First-principles data

compound	space group	system	observed	theory	remark	result
WP (tungsten phosphide)	P6_3/mmc, no. 194	-	WP (Pnma): volume = 14.39 Å³/atom (diffraction)	DFT (PBE)	-	atomic volume 18.0 Å³/atom
SnSiO4	Cmmm, no. 65	+2.4% (010) biaxial strain	-	DFT (PBE)	without LO-TO splitting	maximum zone-center phonon frequency (no LO-TO splitting) 770 cm^-1
NaLaZr2O6	I-42m, no. 121	+2% (001) biaxial strain	-	PBE0@PBE	-	calculated energy gap 6.25 eV
NiPd2In	F-43m, no. 216	under 2 GPa	-	DFT-LDA	-	calculated energy gap 0.00 eV
Ge7Si	C2/m	+1% biaxial strain in the (001) plane	-	DFT (PBEsol)	doubtful: the gap is so narrow that the bands may be crossed or inverted	calculated energy gap 0.05 eV
high-temperature clinoenstatite (magnesium metasilicate)	C2/c, no. 15	-	-	WC	doubtful: it includes the strain energy of another functional's geometry	energy relative to the Pbcn phase 2.78 meV per atom
SiGe	P-6m2, no. 187	-	-	PET-OMAD-S (machine-learned potential)	-	c44 40.02 GPa; Poisson's ratio (Voigt–Reuss–Hill average) 0.245; empirically estimated Vickers hardness 6.986 GPa; longitudinal sound speed in the polycrystalline material 5.896 km/s; aggregate shear-wave velocity VS 3.426 km/s; Debye temperature derived from elastic moduli 408.8 K
TaCr2MoCN3	P3m1, no. 156	-	-	r2SCAN meta-GGA	-	DOS(EF) 0.376 states/eV per atom
WSiC2	P6_3mc, no. 186	-1% (0001) biaxial strain	-	DFT (PBE)	-	lattice constant a 3.077 Å; lattice parameter c 11.32 Å; density ρ 8.445 g/cm³; mean nearest-neighbour (NN) spacing 1.930 Å; distance from silicon to the closest atom in its first coordination shell 1.867 Å; maximum distance from Si to its first-shell neighbors 1.958 Å
AuAlSe2	-	two-dimensional crystal	-	DFT (PBE)	-	frequency of the lowest Γ-point optical mode (negative values denote imaginary frequencies) -52.76 cm^-1
InGaTe2	P-6m2, no. 187	-	-	PBE+D3(BJ)	-	Hill shear modulus 15.22 GPa; VRH-averaged elastic modulus E 38.01 GPa; c11 60.72 GPa; c12 17.76 GPa; c13 10.36 GPa; c33 37.16 GPa
Sn3PtS6Se2	Cm, no. 8	under 3 GPa	-	r2SCAN+D3(BJ)	-	atomic volume 21.0 Å³/atom
W2HfSnSe8	C2/m	-	-	DFT (PBEsol)	-	formation energy -0.53 eV per atom
CuMgHBr2	P2/m, no. 10	-	-	DFT (PBEsol)	-	atomic volume 19.4 Å³/atom
AuCu5I6	P3m1, no. 156	-	-	MACE-MPA-0 (machine-learned potential)	-	atomic volume 29.1 Å³/atom
2H-CuInO2	P63/mmc	-	-	MACE-MPA-0 (machine-learned potential)	-	Hill shear modulus 32.05 GPa; VRH-averaged elastic modulus E 87.57 GPa; c11 146.4 GPa; c12 64.35 GPa; c13 83.59 GPa; c33 278.1 GPa
ZnCd3S3Se	P1, no. 1	P1 ordering, 46% unlike pairs	-	HSE06@PBE	-	calculated energy gap 1.99 eV
Ti2CrN3	Immm, no. 71	-	-	WC	-	magnetic moment per atom 0.31 Bohr magnetons per atom
HfSiO4 (hafnium orthosilicate)	Cmmm, no. 65	-2% (001) biaxial strain	-	r2SCAN+rVV10	-	calculated Eg^dir 2.551 eV
V4GeSn3	Cm	-	-	MACE-MPA-0 (machine-learned potential)	-	atomic volume 19.5 Å³/atom
CrVMoO7	P-1, no. 2	-	-	PBE+U	-	largest local spin magnetic moment μ_spin 2.880 Bohr magnetons
3R-molybdenum(IV) sulfide	-	+1% (0001) biaxial strain	MoS2 (P63/mmc): electron mass = 0.85 m_e (approximate, electron-doped surface layer, density of order 1e13 cm-2, ARPES)	r2SCAN meta-GGA	doubtful	effective mass of electrons 0.65 m_e
SrCaVO4	I4mm	-	-	MACE-MPA-0 (machine-learned potential)	-	frequency of the lowest Γ-point optical mode (negative values denote imaginary frequencies) 78.52 cm^-1
ScCu3Se3	R-3	at 15 GPa	-	PET-OMat-S+D3(BJ) (machine-learned potential)	-	atomic volume 15.2 Å³/atom
YLuAl2O6	I-42m, no. 121	under 5 GPa	-	r2SCAN meta-GGA	-	calculated Eg^dir 4.364 eV
SrHgPBr	Pmm2, no. 25	uniaxially strained by -2% along [001]	-	PET-OMAD-S+D3(BJ) (machine-learned potential)	-	atomic volume 26.3 Å³/atom
NbSiC2	P-3m1, no. 164	-	-	rev-vdW-DF2	-	density ρ 5.113 g/cm³; mean nearest-neighbour (NN) spacing 2.020 Å; lattice constant a 3.492 Å; lattice parameter c 8.917 Å; mean bond length between the Nb site and its 3 nearest neighbours 2.023 Å
HfSnO4	P4/mmm	on the lattice of HfTiO4	-	DFT (PBEsol)	-	mh* (harmonic average over directions) 0.858 m_e
Co3NiCu3Zn	P-6m2, no. 187	under 4 GPa	-	r2SCAN meta-GGA	-	magnetic moment per atom 0.69 Bohr magnetons per atom
Cu3TeS3Cl	R3m, no. 160	-2.4% biaxial strain in (10-10), no Poisson relaxation	-	CHGNet 0.3.0 (machine-learned potential)	-	total energy per atom referenced to zero strain 6.867 meV per atom; mean biaxial stress (tension positive) -2.260 GPa
HfZrN2	R-3m, no. 166	-2.25% (0001) biaxial strain	-	DFT (PBE)	-	density of states within about 0.2 eV of the Fermi energy 0.292 states/eV per atom; ⟨vF⟩ 8.327 10⁵ m/s
SnGe	P3m1, no. 156	-	-	r2SCAN meta-GGA	-	c44 27.65 GPa; Poisson's ratio (Voigt–Reuss–Hill average) 0.254; empirically estimated Vickers hardness 4.678 GPa; longitudinal sound speed in the polycrystalline material 4.136 km/s; aggregate shear-wave velocity VS 2.375 km/s; Debye temperature derived from elastic moduli 255.8 K